First-principles data

Within HSE06, InGaPAs (space group Pmm2) (+0.8% biaxial strain in the (001) plane) is found to have a volume of 24.4 Å^3/atom.
BiFO (space group No. 166) was studied in HSE06, where its volume equals 15.6 Å^3/atom. In experiments on BiFO (P4/nmm), the volume is 14.57 Å³/atom (diffraction).